First-principles data

Sr4MnTi3O12 (space group Im-3m); hybrid DFT (HSE06) (remark: without scattering by spins); κ_ph(300 K) along a from HSE06 Boltzmann transport calculations 6.39 W/m-K; κ_L along b at 300 K (BTE, HSE06) 6.39 W/m-K; c-axis κ_l at T = 300 K obtained by solving the BTE at the HSE06 level 6.39 W/m-K; mean lattice contribution to the thermal conductivity at 300 K with all elements monoisotopic (Boltzmann equation, HSE06) 6.52 W/m-K; κ_L along the highest-κ_L direction (BTE, HSE06, 300 K) 6.39 W/m-K
Gd2S3-type scandium oxide; hybrid DFT (HSE06); κ_ph(300 K) along a from HSE06 Boltzmann transport calculations 4.49 W/m-K; κ_L along b at 300 K (BTE, HSE06) 9.90 W/m-K; c-axis κ_l at T = 300 K obtained by solving the BTE at the HSE06 level 4.58 W/m-K; phonon mean-free-path at a normalised accumulated thermal conductivity of 0.5 at 300 K (Peierls–Boltzmann equation, HSE06) 7.3 nm; mean lattice contribution to the thermal conductivity at 300 K with all elements monoisotopic (Boltzmann equation, HSE06) 6.33 W/m-K; relative weight of the four-phonon channel in the scattering of phonons that carry heat, from HSE06-based Boltzmann transport at 300 K 5.0 % [observed: Sc2O3 (Ia-3): thermal conductivity = 16.5 W/(m K) (295 K), thermal conductivity = 18 W/(m K) (single crystal, undoped)]
chromium vanadate-III; hybrid DFT (HSE06) (remark: without scattering by spins); κ_ph(300 K) along a from HSE06 Boltzmann transport calculations 29.96 W/m-K; κ_L along b at 300 K (BTE, HSE06) 26.73 W/m-K; c-axis κ_l at T = 300 K obtained by solving the BTE at the HSE06 level 28.37 W/m-K; mean lattice contribution to the thermal conductivity at 300 K with all elements monoisotopic (Boltzmann equation, HSE06) 28.50 W/m-K; κ_L along the highest-κ_L direction (BTE, HSE06, 300 K) 29.96 W/m-K
chalcopyrite magnesium germanium arsenide; hybrid DFT (HSE06); κ_ph(300 K) along a from HSE06 Boltzmann transport calculations 15.05 W/m-K; κ_L along b at 300 K (BTE, HSE06) 15.05 W/m-K; c-axis κ_l at T = 300 K obtained by solving the BTE at the HSE06 level 17.13 W/m-K; phonon mean-free-path at a normalised accumulated thermal conductivity of 0.5 at 300 K (Peierls–Boltzmann equation, HSE06) 177.8 nm; mean lattice contribution to the thermal conductivity at 300 K with all elements monoisotopic (Boltzmann equation, HSE06) 16.11 W/m-K; relative weight of the four-phonon channel in the scattering of phonons that carry heat, from HSE06-based Boltzmann transport at 300 K 10.0 %
BiAlTeO6 (space group P312, No. 149); hybrid DFT (HSE06); κ_ph(300 K) along a from HSE06 Boltzmann transport calculations 6.61 W/m-K; κ_L along b at 300 K (BTE, HSE06) 6.61 W/m-K; c-axis κ_l at T = 300 K obtained by solving the BTE at the HSE06 level 4.84 W/m-K; phonon mean-free-path at a normalised accumulated thermal conductivity of 0.5 at 300 K (Peierls–Boltzmann equation, HSE06) 15.8 nm; mean lattice contribution to the thermal conductivity at 300 K with all elements monoisotopic (Boltzmann equation, HSE06) 6.05 W/m-K; relative weight of the four-phonon channel in the scattering of phonons that carry heat, from HSE06-based Boltzmann transport at 300 K 8.7 %
TbGa3(BO3)4 (terbium gallium borate) (space group R32, No. 155); hybrid DFT (HSE06); κ_ph(300 K) along a from HSE06 Boltzmann transport calculations 4.13 W/m-K; κ_L along b at 300 K (BTE, HSE06) 4.13 W/m-K; c-axis κ_l at T = 300 K obtained by solving the BTE at the HSE06 level 5.84 W/m-K; phonon mean-free-path at a normalised accumulated thermal conductivity of 0.5 at 300 K (Peierls–Boltzmann equation, HSE06) 10.5 nm; mean lattice contribution to the thermal conductivity at 300 K with all elements monoisotopic (Boltzmann equation, HSE06) 4.75 W/m-K; relative weight of the four-phonon channel in the scattering of phonons that carry heat, from HSE06-based Boltzmann transport at 300 K 13.8 %
inverse spinel magnesium orthostannate (space group Imma, No. 74); hybrid DFT (HSE06); κ_ph(300 K) along a from HSE06 Boltzmann transport calculations 20.51 W/m-K; κ_L along b at 300 K (BTE, HSE06) 28.16 W/m-K; c-axis κ_l at T = 300 K obtained by solving the BTE at the HSE06 level 19.72 W/m-K; phonon mean-free-path at a normalised accumulated thermal conductivity of 0.5 at 300 K (Peierls–Boltzmann equation, HSE06) 128.1 nm; mean lattice contribution to the thermal conductivity at 300 K with all elements monoisotopic (Boltzmann equation, HSE06) 23.65 W/m-K; relative weight of the four-phonon channel in the scattering of phonons that carry heat, from HSE06-based Boltzmann transport at 300 K 2.6 %
Zn3Al2SeS5 (space group R3); hybrid DFT (HSE06); κ_ph(300 K) along a from HSE06 Boltzmann transport calculations 9.18 W/m-K; κ_L along b at 300 K (BTE, HSE06) 9.18 W/m-K; c-axis κ_l at T = 300 K obtained by solving the BTE at the HSE06 level 8.37 W/m-K; phonon mean-free-path at a normalised accumulated thermal conductivity of 0.5 at 300 K (Peierls–Boltzmann equation, HSE06) 207.0 nm; mean lattice contribution to the thermal conductivity at 300 K with all elements monoisotopic (Boltzmann equation, HSE06) 9.12 W/m-K; relative weight of the four-phonon channel in the scattering of phonons that carry heat, from HSE06-based Boltzmann transport at 300 K 9.1 %